Calculated properties

* Bi<sub>2</sub>Sb<sub>2</sub>As<sub>2</sub>Se<sub>2</sub>Te<sub>7</sub>, P at the Se position (6-fold site) in a sheet, substituted fraction x = 1/4: PBE lattice constant a 4.212 Å, lattice constant b 11.11 Å, height between the outermost atoms 7.492 Å, mean distance from the doped site to its 6 nearest neighbours 2.960 Å, change in area per atom -0.657 %
* Y<sub>2</sub>AlInN<sub>4</sub> [Pmm2, orthorhombic]: r2SCAN (remark: doubtful) hole mass (harmonic mean over directions) 0.549 m_e
* YAlO3 [R-3c], (11-20) surface, 10.5 Å film: HSE06@PBE calculated band gap 5.8 eV
* WMo [Cmme, orthorhombic], neutral N interstitial, in-plane biaxial strain of -1.6%, (001) orientation (pseudocubic {110}), 36-atom simulation cell, W-rich growth conditions: r2SCAN (remark: doubtful: it includes the strain energy of another functional's geometry) formation energy 1.5 eV
* InAlAsSb [R3m], (11-20) surface, 7.8 Å film: PBEsol work function 4.0 eV
* (010) CaC<sub>2</sub>-II surface, 6.1 Å thick layer: PBE ionization potential 4.9 eV
* WSiC<sub>2</sub> [P6<sub>3</sub>mc, hexagonal], neutral antisite Si on the C sublattice (3-fold site), 32-site supercell: PBEsol density of states within about 0.4 eV of the Fermi level 0.408 states/eV per atom
* (11-20) NiTeSe surface [P3m1, trigonal], 9.3 Å thick layer: PBE work function 4.8 eV
* Hf<sub>2</sub>TiVN<sub>4</sub> [P2/m, monoclinic], Bi at the vanadium position, substituted fraction x = 1/4: MACE-MPA-0 (machine-learned potential) substitution energy 6.6 eV
* FeTeSe [Pmn21], Mn substituting for Fe, 12.5% Mn: LAK (remark: doubtful: the moment doesn't fit the electron count, so bands are partly filled on this k-mesh) net spin moment of the cell 15.74 μB, largest spin moment on one atom 3.241 μB
* PdTeSe [P3m1], I substituting for Te, 16.7% I: PBEsol density of states within about 0.4 eV of the Fermi level 0.462 states/eV per atom
* Ta5Nb3C2N2 [Pm]: r2SCAN volume 14 Å³/atom
* Al<sub>12</sub>As<sub>9</sub>SbP<sub>2</sub> [Pm, monoclinic]: GFN1-xTB (tight binding) energy of mixing from Al4As3Sb and Al4As3P in the Pmm2 structure -4.452 meV/atom
* wurtzite GeC [P6<sub>3</sub>mc, hexagonal]: PBE+D3(BJ) volume 12 Å³/atom
* TaNbN2 [Pmc21]: PBE density of states within about 0.2 eV of the Fermi level 0.295 states/eV per atom
* MnFeNi2 [Pmmm], (110) surface, 4.2 Å film: PBE surface energy 1.8 J/m2
* ordered ZnS₀.₂₅Se₀.₂₅Te₀.₅ [P3m1], B replacing Zn (next to 1 S and 3 Te), 1 out of 16: PBE lattice constant a 4.154 Å, lattice constant c 13.43 Å, mean distance from the doped site to its 4 nearest neighbours 2.262 Å, change in volume per atom -1.650 %
* TiSnSi2O8 [Pm]: PBEsol calculated band gap 1.4 eV
* (11-20) InAlS<sub>3</sub> surface [R3c, rhombohedral], 6.3 Å thick layer: PBE0@PBE calculated smallest direct gap 2.948 eV
* Si<sub>5</sub>C<sub>3</sub> [P-43m, cubic], neutral Si monovacancy (next to 4 Si), silicon-rich, 32 atoms/cell: PET-OMat-S (machine-learned potential) formation energy 1.4 eV
* (010) NbAs<sub>2</sub> surface [C2/m, monoclinic], 3.4 Å thick layer: PBE calculated band gap 0.0 eV [measured: bulk NbAs2 (C2/m): band gap = 0 eV (a metal, no gap)]
* (110) PdNiAu<sub>2</sub> surface [P4/mmm, tetragonal], 6.2 Å thick layer: PBE surface energy 1.3 J/m2
* Mo<sub>2</sub>S<sub>2</sub>SeTe [P3m1, trigonal], neutral Te monovacancy, 24-site supercell: r2SCAN+D3(BJ) calculated gap between filled and empty levels 0.000 eV
* Ag [Im-3m]: PBEsol volume 17 Å³/atom [measured: Ag (Fm-3m): volume = 17.05 Å³/atom (293 K, diffraction)]